Simulation summary

Calculations on cubic InSnCu4 (F-43m, cubic) (using the InNbCu4 cell parameters) with optB88-vdW yield an average DOS within approximately ±0.2 eV of the Fermi level of 0.225 states/eV per atom.

With DFT (PBEsol), we obtain for tetragonal Cs2AlH5 (P4/mmm, tetragonal) a polycrystalline shear modulus in the Voigt-Reuss-Hill approximation of 15.74 GPa, a VRH-averaged elastic modulus E of 37.36 GPa, a stiffness matrix element C11 of 42.85 GPa, a stiffness matrix element C12 of -0.45 GPa and a stiffness matrix element C13 of 11.33 GPa.

Calculations on trigonal Hf4Al2CF (P-3m1, trigonal) with r2SCAN meta-GGA yield an average DOS within approximately ±0.2 eV of the Fermi level of 0.442 states/eV per atom.

Calculations on tetragonal Pt5Ag4 (I4/mmm, tetragonal) with optB88-vdW (remark: doubtful: it includes the strain energy of another functional's geometry) yield a ΔHf of 0.0 eV per atom.

With PET-OMat-S+D3(BJ) (machine-learned potential), we obtain for LiGaS2 (I-42d) (remark: without LO-TO splitting) an ω_max(Γ) of 406 cm⁻¹.

Calculations on orthorhombic TiWRhGa (Imm2, orthorhombic) with DFT (PBEsol) yield an average DOS within approximately ±0.4 eV of the Fermi level of 1.208 states/eV per atom and a highest zone-center phonon frequency of the computed cell of 235.3 cm⁻¹.

With DFT (PBEsol), we obtain for TiNbN2 (Pmma) (remark: without LO-TO splitting) an ω_max(Γ) of 707 cm⁻¹.

Calculations on full-Heusler HfCo2Ga (ε_[111] = -3%, uniaxial) with HSE12 (remark: doubtful) yield a strain energy of 10.95 meV atom⁻¹ and an axial stress under uniaxial loading (tensile positive) of -8.174 GPa.

In the lab, RbB2NbO6 (Pc) shows a volume of 13.71 Å³/atom (diffraction). Calculations on rhombohedral RbB2NbO6 (R-3, rhombohedral) with r2SCAN meta-GGA yield a V/N of 13 Å³/atom.

Calculations on Lu2NiZnSi2 (Pmm2) with HISS yield a computed Eg of 0.0 eV.

Calculations on WNi2Ag (P4/mmm) with r²SCAN+rVV10 yield a computed Eg of 0.0 eV.

With optPBE-vdW, we obtain for monoclinic ordered CsBeBr0.5Cl2.5 (Cm, monoclinic) a ΔHf of -1.9 eV per atom.

When Ga2O3 (C2/m) at ambient pressure is measured, the band gap is 4.9 eV (direct). With HSE06 hybrid DFT, we obtain for bixbyite Ga2O3 (under 3 GPa pressure) a computed Eg of 4.4 eV.

Calculations on orthorhombic CoPdNi4 (Cmmm, orthorhombic) ((001) biaxial strain, ε = +1.5%) with HISS (remark: doubtful: the cell isn't fully relaxed) yield a computed Eg of 0.0 eV.

With SevenNet-l3i5 (machine-learned potential), we obtain for rhombohedral InGa2BN4 (R3m, rhombohedral) a lowest ω_opt(Γ) (< 0 if imaginary) of -229.6 cm⁻¹.

Calculations on monoclinic ordered In0.75Al0.25P0.5Sb0.5 (Cm, monoclinic) with rSCAN (remark: doubtful: it includes the strain energy of another functional's geometry) yield a ΔHf of -0.3 eV per atom.